{"formula": "FePt6Cu", "sg": "Fm-3m", "xc": "r²SCAN", "shear modulus [GPa]": 85, "Young's modulus [GPa]": 228}
{"formula": "Fe2InIrO6", "sg": "P-3m1", "xc": "r²SCAN", "net moment [μB/atom]": 0.00}
{"formula": "ErFe4B", "sg": "P6/mmm", "xc": "r²SCAN", "volume [Å³/atom]": 12.9, "expt.": "volume = 12.77 Å³/atom (diffraction)"}
{"formula": "InGaV2O6", "sg": "C2/m, monoclinic", "xc": "r2SCAN+U", "volume [Å³/atom]": 11.4}
{"formula": "Mg3Ti2O6", "sg": "C2/m, monoclinic", "xc": "r2SCAN+U", "volume [Å³/atom]": 10.1}
{"formula": "(1 1 0)-oriented perovskite strontium cobaltite surface", "xc": "r²SCAN", "work function [eV]": 5.75}
{"formula": "(11-20)-oriented LiCoNi4Ga2 surface", "sg": "R-3m, rhombohedral", "xc": "GGA-PBEsol", "work function [eV]": 4.48}
{"formula": "Mn2Ti7Nb2N9", "sg": "I4/mmm, tetragonal", "case": "double counting: fixed, bands: pbesol, kelvin: 600", "xc": "PBEsol+DMFT at 600 K with a fixed double counting", "magnetic ions' share of the states at the poorer edge of the gap by DMFT, taken as 0 if there is no gap or a wide band sets it [%]": 0.00}
{"formula": "(1 1 2)-oriented TaRe2C surface", "sg": "I4/mmm, tetragonal", "xc": "r²SCAN", "surface energy [J/m2]": 2.81}
{"formula": "Ti3O4", "sg": "Pmmm, orthorhombic", "xc": "r2SCAN+U", "bulk modulus [GPa]": 172}
{"formula": "Bi (bismuth)", "sg": "I4/mcm, tetragonal", "xc": "GGA-PBEsol", "volume [Å³/atom]": 30.9, "expt.": "Bi (R-3m): volume = 34.99 Å³/atom (4 K, diffraction)"}
{"formula": "Be4Si2BPN8", "sg": "P1, triclinic", "xc": "r²SCAN", "energy of formation [eV/atom]": -1.24}